DFT results

When MgZnO2(11-20) surface (space group No. 160) (film thickness 4.9 Å) is calculated with HSE06 hybrid DFT, the calculated band gap Eg is 3.6 eV. Measurements on MgZnO2 (alloy, P63mc) find a band gap of 4.5 eV (film).
We ran HSE06@PBE on HgSe (space group P3221) and found that its calculated band gap Eg is 1.5 eV. Measurements on HgSe (F-43m) find a band gap of 0.0 eV (zero-gap material).